First-principles data

Experimentally, La2MoO6 (I-42m) has a band gap of 3.65 eV (powder, absorption edge from reflection spectrum). r2SCAN+U gives La2MoO6 (space group I-42m, tetragonal) a calculated least direct gap of 4.10 eV.

DFT-HSE06 predicts that KCdP (space group P6_3/mmc, hexagonal) has a calculated least direct gap of 1.03 eV.

DFT-HSE06 gives alpha-CsHF2 (space group I4/mcm, tetragonal) a calculated least direct gap of 8.67 eV.

DFT-HSE06 gives InAsO4 (space group I4_1/a, tetragonal) a calculated least direct gap of 3.53 eV.

DFT-HSE06 gives BaH2 (space group Pnma, orthorhombic) a calculated least direct gap of 4.43 eV.

DFT-HSE06 predicts that SnB2O3F2 (space group P31m) has a calculated least direct gap of 6.01 eV.

DFT-HSE06 gives InGeSbO6 (space group P312) a calculated least direct gap of 3.66 eV.

DFT-HSE06 gives Zn2GeSe4 (space group I-4) a calculated least direct gap of 2.05 eV.

DFT-HSE06 predicts that NaYS2 (space group R-3m) has a calculated least direct gap of 4.18 eV.

As measured, AgAlS2 (I-42d) has a band gap of 3.13 eV (single crystal, room-temperature gap). DFT-HSE06 predicts that chalcopyrite AgAlS2 has a calculated least direct gap of 3.17 eV.

Experiment gives K2Mg(CO3)2 (R-3m) a density of 2.671 g/cm³ (single crystal). HSE06+D3 gives K2Mg(CO3)2 (space group R-3m, rhombohedral) a calculated least direct gap of 6.25 eV, a density of 2.86 g/cm³ and an energy above competing phases of -13 meV/atom.

DFT-HSE06 predicts that Li4O(OH)2 (space group I4/mmm, tetragonal) has a calculated least direct gap of 5.71 eV.

r2SCAN+rVV10 gives Sr(H2PO2)2 (space group C2/c, monoclinic) a calculated least direct gap of 6.05 eV.

DFT-HSE06 predicts that TlAsO2 (space group C2/c, monoclinic) has a calculated least direct gap of 2.95 eV.

DFT-HSE06 gives Cs2Sn2O3 (space group I2_13, cubic) a calculated least direct gap of 2.21 eV.

DFT-HSE06 predicts that Dy2TeO6 (space group P321) (remark: 4f levels left out) has a calculated least direct gap of 5.28 eV.

DFT-r2SCAN gives Al2(SeO3)3 (space group P6_3/m, hexagonal) a calculated least direct gap of 5.38 eV.

In the lab, PbI2 (P-3m1) shows a band gap of 2.5 eV (earlier measurements by other methods). DFT-HSE06 gives 6R-PbI2 (space group R-3m, rhombohedral) a calculated least direct gap of 2.95 eV.

DFT-HSE06 gives matlockite-type SrClF a calculated least direct gap of 7.34 eV.

DFT-HSE06 gives Tl5Se2Br (space group I4/mcm, tetragonal) a calculated least direct gap of 0.52 eV.

As measured, ZnGa2Te4 (I-4) has a band gap of 1.35 eV (defect chalcopyrite, 298 K, structure assignment uncertain). DFT-HSE06 predicts that defect chalcopyrite ZnGa2Te4 (space group I-4, tetragonal) has a calculated least direct gap of 1.99 eV.

DFT-HSE06 predicts that Ca2TeCl2 (space group P-3m1, trigonal) has a calculated least direct gap of 4.10 eV.

DFT-HSE06 predicts that NaTlMg2Cl6 (space group P-31m, trigonal) has a calculated least direct gap of 5.72 eV.

DFT-HSE06 gives LiTiON (space group Pmmn, orthorhombic) a calculated least direct gap of 2.22 eV.